Computed values

[PBEsol+D3(BJ)] Al3InGa2As6 (P1, no. 1) (remark: doubtful: it includes the strain energy of another functional's geometry): formation energy from the elements = -0.3 eV atom⁻¹
[PBE+D3(BJ)] InGa5Se6 (Cm, no. 8): formation energy from the elements = -0.5 eV atom⁻¹
[DFT-PBEsol] CoPdNi (P3m1): formation energy from the elements = 0.1 eV atom⁻¹
[PET-OMAD-S (machine-learned potential)] L12 Cu3Au (Pm-3m): formation energy from the elements = 0.0 eV atom⁻¹; vs measured: formation enthalpy -26.8 kJ/mol (L12)
[PET-MAD-S 1.6 (machine-learned potential)] Mg3Br4Cl2, free-standing 2D crystal: formation energy from the elements = -1.9 eV atom⁻¹
[MACE-MPA-0 (machine-learned potential)] YSc3InN5 (Imm2, no. 44): formation energy from the elements = -1.4 eV atom⁻¹
[PET-MAD-S 1.6 (machine-learned potential)] orthorhombic AgF2 (remark: doubtful: it includes the strain energy of another functional's geometry): formation energy from the elements = -1.3 eV atom⁻¹; vs measured: formation enthalpy -360.1 kJ/mol (at 298 K, from a thermochemical table)
[MACE-MPA-0 (machine-learned potential)] Al2NP (P-4m2, no. 115) (remark: doubtful: it relaxed to a cell whose proportions differ from the given one's by over 8%): formation energy from the elements = -0.9 eV atom⁻¹
[DFT-PBE] SnSiO4 (C2, no. 5): formation energy from the elements = -2.0 eV atom⁻¹
[DFT-PBE] polar orthorhombic ZrO2: formation energy from the elements = -3.4 eV atom⁻¹; vs measured: ZrO2 (monoclinic, P21/c): formation enthalpy -1100.6 kJ/mol (298 K)
[DFT-PBEsol] In2Al5AsSb4P2 (Cm): formation energy from the elements = -0.2 eV atom⁻¹
[PET-OMat-S (machine-learned potential)] wurtzite SnC (P63mc): formation energy from the elements = 0.7 eV atom⁻¹
[DFT (r2SCAN)] Pb3C2Ge (P3m1, no. 156) (remark: doubtful: it includes the strain energy of another functional's geometry): formation energy from the elements = 1.1 eV atom⁻¹
[PET-MAD-S 1.6 (machine-learned potential)] GaAl4As4Sb (R3m, no. 160): formation energy from the elements = -0.5 eV atom⁻¹
[DFT (r2SCAN)] Hg4Mg3Zn3S4Te6 (Pm, no. 6) (remark: doubtful: it includes the strain energy of another functional's geometry): formation energy from the elements = -0.6 eV atom⁻¹
[MACE-MPA-0 (machine-learned potential)] tetragonal TlInTe2 (I4/mcm, no. 140): formation energy from the elements = -0.4 eV atom⁻¹
[PET-MAD-S 1.6 (machine-learned potential)] orthorhombic BaCl2 (Pnma): formation energy from the elements = -3.0 eV atom⁻¹; vs measured: formation enthalpy -858.6 kJ/mol (α, 298.15 K, solution calorimetry)
[DFT (LDA)] elpasolite K2NaAlH6: formation energy from the elements = -0.3 eV atom⁻¹
[PBE+D3(BJ)] Hf3ZrSe8 (P-3m1, no. 164): formation energy from the elements = -1.3 eV atom⁻¹
[TPSS] chalcopyrite CaGeN2 (remark: doubtful: it includes the strain energy of another functional's geometry): formation energy from the elements = -0.7 eV atom⁻¹
[DFT-PBEsol] YScIn2N4 (C2/m, no. 12): formation energy from the elements = -0.9 eV atom⁻¹
[DFT-PBEsol] CsRbPdCl6 (F-43m, no. 216): formation energy from the elements = -1.3 eV atom⁻¹
[SCAN] ZrSi2N4 (Fd-3m, no. 227): formation energy from the elements = -1.1 eV atom⁻¹
[PBE+D3(BJ)] TiMo3Te8 (Pm): formation energy from the elements = -0.3 eV atom⁻¹